First-principles data

Q: What does DFT (r2SCAN) give for MnNi$_{6}$Zn (space group Fm$\bar{3}$m, No. 225)?
A: The formation energy is -0.1 eV/atom.

Q: What does DFT (r2SCAN) give for La$_{2}$Al$_{2}$Si$_{3}$ (space group C2/m, No. 12)?
A: The formation energy is -0.6 eV/atom.

Q: What does DFT (PBEsol) give for ordered Hf$_{0.25}$Ti$_{0.75}$N (space group Cmmm, No. 65)?
A: The formation energy is -1.9 eV/atom.

Q: What does DFT (r2SCAN) give for TbAgPd6O8 (space group Pm-3)?
A: The formation energy is -1.1 eV/atom.

Task: estimate the HSE06+D3 result for Bi$_{2}$GeTe$_{4}$ (space group R$\bar{3}$m, No. 166).
Answer: formation energy -0.2 eV/atom
In the lab, it shows a formation enthalpy of -114 kJ/mol.

Task: estimate the r²SCAN+rVV10 result for Sn$_{5}$Se$_{6}$ (space group C2/m, No. 12).
Answer: formation energy -0.4 eV/atom

Q: What does DFT (r2SCAN) give for ZrCo4B4 (space group P42/n)?
A: The formation energy is -0.5 eV/atom.

Task: estimate the DFT (r2SCAN) result for Y2Zr2Rh (space group I4/mmm).
Answer: formation energy -0.2 eV/atom

Q: What does DFT (r2SCAN) give for CaAu$_{3}$Si (space group P4/nmm, No. 129)?
A: The formation energy is -0.6 eV/atom.

Q: What does DFT (r2SCAN) give for Sr$_{3}$Cu$_{4}$Zn$_{4}$ (space group Immm, No. 71)?
A: The formation energy is -0.1 eV/atom.

Task: estimate the DFT (PBEsol) result for HfCuSiAs (space group P4/nmm).
Answer: formation energy -0.6 eV/atom

Task: estimate the DFT (r2SCAN) result for CaSnO$_{3}$ (space group I4/mcm, No. 140).
Answer: formation energy -2.4 eV/atom

Task: estimate the r²SCAN+rVV10 result for In2SeS2 (space group I41md).
Answer: formation energy -0.7 eV/atom

Q: What does DFT (r2SCAN) give for TaNiOs (space group P21/m)?
A: The formation energy is -0.2 eV/atom.

Q: What does DFT (r2SCAN) give for Y$_{3}$Pd$_{4}$ (space group R$\bar{3}$, No. 148)?
A: The formation energy is -0.9 eV/atom.
When it is measured, the formation enthalpy is -0.9618 eV/atom (powder, direct synthesis calorimetry at 1473 K).

Task: estimate the r²SCAN+rVV10 result for Cs12S3I5 (space group P-62m).
Answer: formation energy -1.4 eV/atom

Q: What does DFT (r2SCAN) give for Fe$_{8}$Al$_{2}$Si (space group R$\bar{3}$m, No. 166)?
A: The formation energy is -0.2 eV/atom.

Task: estimate the DFT (r2SCAN) result for Li$_{3}$ZnAl$_{2}$ (space group P2$_{1}$/m, No. 11).
Answer: formation energy -0.2 eV/atom

Q: What does DFT (r2SCAN) give for ZrAuGa (space group P$\bar{6}$m2, No. 187)?
A: The formation energy is -0.7 eV/atom.

Q: What does hybrid DFT (HSE06) give for MgHgZn$_{2}$S$_{4}$ (space group I$\bar{4}$2m, No. 121)?
A: The formation energy is -0.9 eV/atom.

Q: What does DFT (r2SCAN) give for Ni$_{6}$GaSi (space group Fm$\bar{3}$m, No. 225)?
A: The formation energy is -0.4 eV/atom.

Q: What does r²SCAN+rVV10 give for Ti$_{3}$B$_{3}$N (space group Cmcm, No. 63)?
A: The formation energy is -1.3 eV/atom.

Q: What does r²SCAN+U give for Cu$_{2}$NiO$_{4}$ (space group C2/c, No. 15)?
A: The formation energy is -0.7 eV/atom.

Task: estimate the DFT (r2SCAN) result for Y2AsS (space group R-3m).
Answer: formation energy -2.1 eV/atom

Task: estimate the hybrid DFT (HSE06) result for Bi$_{2}$InO$_{4}$F (space group C2/m, No. 12).
Answer: formation energy -1.5 eV/atom

Task: estimate the DFT (r2SCAN) result for Ca$_{3}$Sc$_{2}$Ge$_{3}$O$_{12}$ (space group Ia$\bar{3}$d, No. 230).
Answer: formation energy -2.9 eV/atom

Task: estimate the DFT (PBEsol) result for BaLaNb$_{2}$O$_{6}$ (space group P4/mmm, No. 123).
Answer: formation energy -2.9 eV/atom

Q: What does PBE0 give for Sr$_{2}$La$_{2}$O$_{5}$ (space group Cmcm, No. 63)?
A: The formation energy is -3.2 eV/atom.

Task: estimate the r²SCAN+rVV10 result for Ti8Nb (space group I4/mmm).
Answer: formation energy 0.1 eV/atom

Task: estimate the DFT (r2SCAN) result for CaBe$_{2}$As$_{2}$ (space group P$\bar{3}$m1, No. 164).
Answer: formation energy -0.8 eV/atom

Task: estimate the r²SCAN+rVV10 result for Si(SeO$_{4}$)$_{2}$ (space group C2/c, No. 15).
Answer: formation energy -1.1 eV/atom

Q: What does DFT (r2SCAN) give for AcAgSe$_{2}$ (space group P2$_{1}$/c, No. 14)?
A: The formation energy is -1.6 eV/atom.